## HgSiO3 (C2/m), at 6 GPa
PBE results
cell volume per atom: 11.4 Å³ per atom

## SbSe5Ta (Pm, No. 6), external pressure of 2 GPa
PET-MAD-S 1.6+D3(BJ) (machine-learned potential) results
remark: doubtful: it relaxed to a cell whose proportions differ from the given one's by over 8%
cell volume per atom: 28.1 Å³ per atom

## Fe2PtPd (P4/mmm)
EAM (force field) results
cell volume per atom: 13.0 Å³ per atom

## La2O6RuSc (I4/m, No. 87)
MACE-MPA-0 (machine-learned potential) results
cell volume per atom: 13.0 Å³ per atom

## ordered Hf0.25Zr0.5Ti0.25O2 (I-4, No. 82), (110)-plane biaxial strain: +0.5%
PBE results
cell volume per atom: 11.3 Å³ per atom

## ordered Cs0.5Rb0.5AlCl3 (F-43m, No. 216)
PET-OMat-S (machine-learned potential) results
cell volume per atom: 29.3 Å³ per atom

## ordered PbZr0.5Hf0.5O3 (P4mm, No. 99), (001)-plane biaxial strain: +0.5%
MACE-MPA-0 (machine-learned potential) results
cell volume per atom: 14.9 Å³ per atom

## ordered Ge0.75Si0.25 (P3m1, No. 156)
PBE results
cell volume per atom: 22.9 Å³ per atom

## MoRu (P-6m2, No. 187), (0001)-plane biaxial strain: -3.6%
MACE-MPA-0 (machine-learned potential) results
cell volume per atom: 14.3 Å³ per atom

## 2H-Ge
r2SCAN results
cell volume per atom: 22.9 Å³ per atom
measured: Ge (Fd-3m): volume 22.64 Å³/atom (298 K, diffraction)

## ordered Sn0.5Si0.125Ge0.375 (P3m1, No. 156)
PBEsol results
cell volume per atom: 28.1 Å³ per atom

## TiReTe4 (P-6m2)
rev-vdW-DF2 results
cell volume per atom: 26.3 Å³ per atom